crystal & symmetry & case & method & remark & result & lab value \\
\hline
WReS$_{4}$ & No. 187 & under 6 GPa pressure & rSCAN & - & magnetization M 0.1 μB per atom & - \\
CoNi$_{4}$Si$_{10}$ & No. 166 & +2% [0001] uniaxial strain & MACE-MPA-0 (machine-learned potential) & - & total energy per atom referenced to zero strain 2.767 meV atom⁻¹; σ (uniaxial, tension positive) 3.237 GPa & - \\
Sr$_{2}$ZrRuO$_{6}$ & No. 124 & - & DFT (LDA) & - & electronic density of states near the Fermi level (within about 0.4 eV) 0.433 states/eV per atom; largest on-site spin moment 0.002 μ_B; energy difference ΔE with respect to the I4/m ordered configuration 25.97 meV atom⁻¹; spin polarization around the Fermi energy -1.13 % & - \\
Ga3PAs2 & Imm2 & - & DFT-PBEsol & - & energy difference ΔE with respect to the Pmn21 ordered configuration -1.249 meV atom⁻¹ & - \\
YSc$_{2}$InN$_{4}$ & No. 139 & -4.5% [110] uniaxial strain & PET-MAD-S 1.6 (machine-learned potential) & - & total energy per atom referenced to zero strain 26.19 meV atom⁻¹; σ (uniaxial, tension positive) -15.30 GPa & - \\
HfSn$_{3}$S$_{8}$ & No. 166 & -1% [1$\bar{1}$00] uniaxial strain & HSE06@PBE & doubtful: the k-points may have missed a band edge, or a crossing of bands & calculated band gap 1.5 eV & - \\
Ge4SSeTe2 & Pm & +1.12% shear strain between [100] and [010] & rev-vdW-DF2 & - & average nearest-neighbor distance ⟨d$_{NN}$⟩ 2.625 Å; shortest center-to-vertex distance in the Ge coordination polyhedron 2.419 Å; maximum first-shell bond length around germanium 2.783 Å & - \\
PbCdSe$_{2}$ & No. 156 & - & PET-OMat-S (machine-learned potential) & - & mean atomic volume 35 Å^3/atom & - \\
Sr$_{2}$FeSn$_{2}$O$_{7}$ & No. 113 & - & DFT-r2SCAN & - & calculated E$_{g}$ sampled on the k-grid (possibly larger than the full-zone gap, set to 0 when less than 0.1 eV) 0.10 eV & - \\
In3GaTeSe3 & P3m1 & +1% uniaxial strain along [0001] & PBE+D3(BJ) & - & ⟨ε$_{⊥}$⟩ -0.123 % & - \\
YSc$_{2}$In$_{3}$N$_{6}$ & No. 156 & -1% (0001) biaxial strain & DFT-PBEsol & - & perpendicular strain ε$_{⊥}$ along the (0001) normal 0.571 % & - \\
AlNa3CSe & Ima2, no. 46 & - & DFT-PBEsol & - & maximum first-shell bond length around selenium 3.233 Å & - \\
Co3Si2 & P-6m2 & - & AM05 & - & formation energy -0.4 eV atom⁻¹ & - \\
alpha-GaN & - & - & HSE06@PBE & - & calculated lowest direct band-gap energy E$_{dir}$ 2.940 eV & band gap = 3.4 eV (wurtzite, optical) \\
TaAs & No. 187 & +1.5% (0001) biaxial strain & optB88-vdW & - & calculated band gap 0.0 eV & - \\
In4SnSiO10 & Amm2 & - & DFT-PBEsol & - & calculated lowest direct band-gap energy E$_{dir}$ 1.538 eV & - \\
Ruddlesden-Popper Sr$_{2}$MoO$_{4}$ & - & -1.2% [110] uniaxial strain & DFT-PBEsol & - & unit cell dimension a 3.864 Å; unit cell dimension c 12.83 Å; mass per unit volume 5.812 g/cm3; average nearest-neighbor distance ⟨d$_{NN}$⟩ 2.114 Å; shortest center-to-vertex distance in the Mo coordination polyhedron 1.932 Å; maximum first-shell bond length around molybdenum 2.100 Å & unstrained Sr2MoO4 (K2NiF4 type, tetragonal, I4/mmm): a = 3.917, c = 12.859 Å (powder X-ray diffraction) \\
Cu$_{4}$S$_{3}$Se & No. 156 & - & PET-OMAD-S (machine-learned potential) & - & arithmetic mean of the Voigt and Reuss shear moduli 15.38 GPa; Hill-averaged Young's modulus 43.61 GPa; elastic stiffness constant C$_{11}$ 104.7 GPa; elastic stiffness constant C$_{12}$ 79.67 GPa; elastic stiffness constant C$_{13}$ 74.90 GPa; elastic stiffness constant C$_{33}$ 130.9 GPa & - \\
BiVN$_{2}$F$_{2}$ & No. 65 & shear strain of +6.75% between the [001] and [100] directions & DFT-HSE06 & - & calculated band gap 0.0 eV & - \\
Ni$_{2}$AlO$_{4}$ & No. 141 & - & HSEsol & not the ground state & calculated band gap 0.0 eV & - \\
BN & - & atomically thin sheet & DFT-PBEsol & - & CBM depth below vacuum 1.2 eV & - \\
rock-salt LiBr & No. 225 & - & PBE0@PBE & - & calculated lowest direct band-gap energy E$_{dir}$ 7.064 eV & band gap = 7.6 eV \\
K3LiO2 & Pn-3m & - & DFT-r2SCAN & - & mean atomic volume 19 Å^3/atom & - \\
RuLaBa2O6 & C2/m, no. 12 & - & PBE0 & - & magnetization M 0.3 μB per atom & - \\